BaAs2 (Pc): theory against experiment

Volume: calculated: r²SCAN 30.18 Å³/atom; r2SCAN+rVV10 29.43 Å³/atom; GGA-PBE 30.29 Å³/atom | expt.: 28.99 Å³/atom (diffraction)